Computed values

compound	symmetry	case	functional	remark	result	expt.
intermetallic TaCo₆Ti₅	Cmmm	under 10 GPa	PBEsol	-	atomic volume 12.3 Å³/atom	-
BaAgPSe₄	I4̄	-	HSE06	-	calculated band gap 2.68 eV	-
intermetallic Ti₈CoPd₃	P4/mmm	biaxially strained by +2% in the (110) plane	PBEsol	-	net magnetic moment μ 0.04 μB per atom	-
zinc oxide ZnO	P3m1	uniaxial [112̄0] strain of -1.2%	r2SCAN	-	strong-absorption onset (α = 10 μm⁻¹) 3.046 eV; 589 nm reflectivity 12.50 %; real part of the complex refractive index at 589 nm 2.037; extinction coefficient at 589 nm 0.296; real part of the complex refractive index at 193 nm 2.012; extinction coefficient at 193 nm 0.400	unstrained ZnO (P63mc): refractive index 2 (visible)
La2AlSi2	Immm	-	HSE06	-	near-Fermi-level density of states (DOS, window half-width ≈ 0.2 eV) 0.519 states/eV per atom; isotropic shear modulus μ (Hill approximation) 53.76 GPa; VRH-averaged elastic modulus E 130.4 GPa; ν (Hill average) 0.213; isotropic aggregate VP 5.363 km/s; vt (polycrystal) 3.240 km/s	-
VRh3	Pm-3m	-0.8% biaxial strain in the (001) plane	PBEsol	doubtful: the average over energy may be far from the value at the Fermi level itself, and can even change the other way	near-Fermi-level density of states (DOS, window half-width ≈ 0.2 eV) 0.584 states/eV per atom	-
intermetallic Hf₅Pd	Cmmm	-	WC	-	near-Fermi-level density of states (DOS, window half-width ≈ 0.2 eV) 1.219 states/eV per atom	-
rocksalt SrO	Fm3̄m	-	optPBE-vdW	-	bulk modulus B 88 GPa	bulk modulus 91 GPa (powder, high-pressure X-ray diffraction)
In₃Ga₄P₄As₃	R3m	-4.5% biaxial strain in (0001), no Poisson relaxation	PBEsol	doubtful: the gap is so narrow that the bands may be inverted	harmonic mean of the directional hole effective masses 0.163 m_e	-
intermetallic Nb₃MoRu₂	P4/mmm	uniaxial ε_[001] = +1.5%, ε⊥ = 0	revTPSS	-	strain energy per atom 3.702 meV/atom; applied uniaxial stress (σ > 0 for tension) 5.704 GPa	-
potassium samarium selenide KSmSe₂	R3̄m	uniaxial [112̄0] strain of -2%	PET-OMat-S (machine-learned potential)	-	atomic volume 30.5 Å³/atom	-
Ca2Ag8BiSb	P-4m2	-	HISS	-	calculated band gap 0.00 eV	-
Al₄SnSb₂Se	I4̄2m	keeping the Ga₄SnSb₂Se lattice	HSE06	-	conduction-band effective mass 0.19 m_e	-
LuIrSi3	I4mm	-	optB88-vdW	-	near-Fermi-level density of states (DOS, window half-width ≈ 0.2 eV) 0.274 states/eV per atom	-
ZrTe	P-6m2	-1.2% uniaxial strain along [11-20]	HSE06	-	calculated band gap 0.00 eV	-
Be₂Zn₂STe₃	R3m	+1.12% [112̄0]/[0001] shear strain	revM11	-	calculated band gap 6.83 eV	-
H₈N₂ClF	F4̄3m	under 2.5 GPa	HSE06	-	lattice constant a 7.095 Å; crystal density 1.683 g cm⁻³; avg. NN distance rNN 1.200 Å; minimum distance from F to its nearest neighbors 2.038 Å; longest F–neighbour distance in the first coordination sphere 2.038 Å; volumetric change -7.056 %	-
calcium tin iodide Ca₂SnI₆	R3̄m	-	PBE0	-	calculated smallest direct gap 3.497 eV	-
cadmium tin mercury selenide Cd₃SnHgSe₅	R3m	-	PBEsol	-	atomic volume 23.2 Å³/atom	-
TiNi2Al	P4/mmm	-	HSE06	-	near-Fermi-level density of states (DOS, window half-width ≈ 0.2 eV) 0.506 states/eV per atom; avg. Fermi velocity vF 4.292 10⁵ m/s	-
intermetallic MnPd₁₁	Immm	ferromagnetic (001) planes stacked antiferromagnetically	r2SCAN	doubtful: it includes the strain energy of another functional's geometry	ΔE vs. FM start 50.64 meV per Mn atom	-
HfSbTe4	C2/m	-	rev-vdW-DF2	-	formation energy per atom -0.41 eV/atom	-
potassium copper phosphide K₅CuP₂	R3̄m	-	PBEsol	-	bulk modulus B 21 GPa	-
intermetallic ZrScNi₇	Cm	-	SevenNet-l3i5 (machine-learned potential)	-	bulk modulus B 177 GPa	-
intermetallic Sc₃CoCu₂	P4/mmm	-	MGGAC	-	near-Fermi-level density of states (DOS, window half-width ≈ 0.2 eV) 0.594 states/eV per atom; maximum site-projected spin moment 1.276 μB	-
Mg₆Te₅Se	C2/m	uniaxial [010] strain of -3.6%	PBEsol	-	atomic volume 24.3 Å³/atom	-
AcAgSeO₆	P312	keeping the AcAgTeO₆ lattice	r2SCAN	-	589 nm reflectivity 21.73 %; real part of the complex refractive index at 589 nm 1.516; extinction coefficient at 589 nm 1.190; real part of the complex refractive index at 193 nm 2.036; extinction coefficient at 193 nm 0.272	-
LaV2Si2C	P4/mmm	-	PBEsol	-	atomic volume 15.1 Å³/atom	-
Ti₂Ir₂Co₂CdGa	P4̄m2	-	r2SCAN+rVV10	doubtful: the run may have ended in a false, metastable or unconverged electronic or spin state	atomic volume 13.8 Å³/atom	-
C8H8N2O2	C2/c	at 4.5 GPa	rVV10	-	atomic volume 7.7 Å³/atom	C8H8N2O2 (C2/c) at ambient pressure: volume 9.38 Å³/atom (133 K, diffraction)
Mg₂Hg₂STe₃	P3m1	-	r2SCAN	-	bulk modulus B 41 GPa	-
MgLaIrGe2	I-4m2	+2.4% uniaxial strain along [001]	HSE06	-	near-Fermi-level density of states (DOS, window half-width ≈ 0.2 eV) 0.313 states/eV per atom; strain energy per atom 5.315 meV/atom; applied uniaxial stress (σ > 0 for tension) 3.527 GPa	-